Computed values

r2SCAN+D4 run on Al1 O3 P1 Sr3 (P63/mmc) (remark: without LO-TO splitting) finished: top optical phonon = 964 cm⁻¹
GGA-PBEsol run on cubic ScN (remark: without LO-TO splitting) finished: top optical phonon = 304 cm⁻¹ [experiment: ScN (Fm-3m): highest zone-centre phonon 340.7 cm⁻¹ (film, spectroscopic ellipsometry)]